Simulation summary

NiSn3 (P6_3/m) by TM => DOS near E_F (about ±0.2 eV) 0.380 states/eV per atom
TiV4Cr (C2/m) by DFT-r2SCAN => DOS near E_F (about ±0.2 eV) 1.479 states/eV per atom
Zr6PdIn (I4/mmm) by DFT-PBEsol => DOS near E_F (about ±0.2 eV) 0.823 states/eV per atom, arithmetic mean of the Voigt and Reuss shear moduli 39.76 GPa, Hill Young's modulus E_H 106.5 GPa, c11 130.2 GPa, c12 95.20 GPa, c13 97.00 GPa
YMn2Si2 (I4/mmm) by TM => DOS near E_F (about ±0.2 eV) 0.533 states/eV per atom, spin polarisation near the Fermi level -21.72 %, largest single-site spin moment (m_max) 1.919 μ_B; vs measured: ordered moment = 2.4 μB (for Mn, 80 K, neutron powder diffraction)
ScTeSe4 (C2/m), freestanding sheet, 1-layer by r2SCAN+D3(BJ) => DOS near E_F (about ±0.2 eV) 0.511 states/eV per atom
SrCa2Ga2 (P4/mbm), (101) surface plane, 7.7 Å slab by DFT-PBEsol (remark: doubtful) => DOS near E_F (about ±0.2 eV) 0.732 states/eV per atom
ScAuCuGa (F-43m) by DFT-r2SCAN => DOS near E_F (about ±0.2 eV) 0.346 states/eV per atom, mean Fermi velocity ⟨v_F⟩ 6.677 10⁵ m/s
Ta4Nb5 (P-3m1), (10-10) surface plane, 8.0 Å slab by DFT-HSE06 => DOS near E_F (about ±0.2 eV) 0.950 states/eV per atom
IrZn2Ge (P6_3/mmc), (0001) surface plane, 4.1 Å slab by DFT-r2SCAN => DOS near E_F (about ±0.2 eV) 0.190 states/eV per atom
Hf2Ti4In3 (C2/m) by HSEsol => DOS near E_F (about ±0.2 eV) 0.500 states/eV per atom
MgSc2Se (R-3m), (11-20) surface plane, 3.6 Å slab by DFT-PBEsol => DOS near E_F (about ±0.2 eV) 1.431 states/eV per atom
Ru2IrO6, (0001) film, about 8 Å thick ({111} on the underlying cubic axes), with S for the outermost O by PBEsol+SOC => DOS near E_F (about ±0.2 eV) 0.567 states/eV per atom